Within HISS, InVO4 (space group I41/a) is found to have a volume per atom of 10.7 Å^3/atom. In experiments on InVO4 (Cmcm), the volume is 13.53 Å³/atom (diffraction). Within r²SCAN, Mg4ZnO5 (space group I4/m, No. 87) (+1% biaxial strain in the (100) plane) is found to have a volume per atom of 9.5 Å^3/atom. Sr2RuAgN (space group P4/mmm, No. 123) was studied in PET-OMAD-S (machine-learned potential), where its volume per atom equals 21.6 Å^3/atom. Sr4ZnCdBi4 (space group Cm) was studied in vdW-DF-cx, where its volume per atom equals 33.4 Å^3/atom. Ba4SeTe3 (space group Pmmm) (-0.8% biaxial strain in the (001) plane) was studied in r²SCAN+D4, where its volume per atom equals 41.4 Å^3/atom. Within HSE, Ag3AuTeSe (space group R3) (-0.8% biaxial strain in the (0001) plane) is found to have a volume per atom of 24.1 Å^3/atom. Within DFT-LDA, Ir7In (space group Fm-3m, No. 225) is found to have a volume per atom of 14.5 Å^3/atom. Ta2RhNiCu2Al2 (space group P-4m2, No. 115) was studied in r²SCAN+rVV10, where its volume per atom equals 13.8 Å^3/atom. Within GGA-PBEsol, SrLaZn2Ga2 (space group P-3m1, No. 164) is found to have a volume per atom of 23.3 Å^3/atom. InGaAl2N3As (space group Pm, No. 6) was studied in GGA-PBEsol, where its volume per atom equals 14.2 Å^3/atom. Within r²SCAN, MgTaAu2 (space group P4/mmm, No. 123) is found to have a volume per atom of 17.4 Å^3/atom. Within GGA-PBEsol, RbCdPBr3Cl3 (space group P1) is found to have a volume per atom of 33.3 Å^3/atom.